Simulation summary

AsSe2 in C2/m, No. 12 by HSE06 → calculated least direct gap 1.15 eV, calculated band gap with spin-orbit coupling 1.07 eV
CeRb2Cs3F9 in P-3m1, No. 164 by HSE06 → calculated least direct gap 3.81 eV, calculated band gap with spin-orbit coupling 3.73 eV
Na3ErP2O8 in C2/m, No. 12 by HSE06 (remark: 4f levels left out) → calculated least direct gap 6.70 eV
strontium hafnium oxide (SrHfO3) in P4mm, No. 99 by HSE06 → calculated least direct gap 5.66 eV, calculated band gap with spin-orbit coupling 5.30 eV, calculated least direct gap with spin-orbit coupling 5.48 eV [experiment: SrHfO3 (Pnma): band gap = 6.1 eV (film, spectroscopic ellipsometry); SrHfO3 (cubic perovskite, Pm-3m): band gap = 6.1 eV]